{"formula": "triclinic CsAu(IO₃)₄", "sg": "P1̄", "xc": "r2SCAN", "volume [Å³ per atom]": 18, "experiment": "CsAu(IO3)4 (C2): volume = 17.16 Å³/atom (293 K, diffraction)"}
{"formula": "NaMgH3", "sg": "Pnma", "xc": "r2SCAN", "volume [Å³ per atom]": 11, "experiment": "volume = 11.39 Å³/atom (diffraction)"}
{"formula": "monoclinic BaGeCl₄", "sg": "P2₁", "xc": "vdW-DF-cx", "volume [Å³ per atom]": 27}
{"formula": "tetragonal TlAcThN₂", "sg": "I4mm", "xc": "r2SCAN", "volume [Å³ per atom]": 25}
{"formula": "CsPH2", "sg": "Imm2", "xc": "r2SCAN", "volume [Å³ per atom]": 27}
{"formula": "CsCl-type MgPd", "sg": "Pm3̄m", "xc": "r2SCAN", "volume [Å³ per atom]": 16, "experiment": "volume = 15.19 Å³/atom (diffraction)"}
{"formula": "ScZr2W6", "sg": "P-3m1", "xc": "PBE", "volume [Å³ per atom]": 19}
{"formula": "cubic calcium fluoride", "sg": "Fm3̄m", "xc": "r2SCAN", "volume [Å³ per atom]": 13, "experiment": "volume = 13.59 Å³/atom (diffraction)"}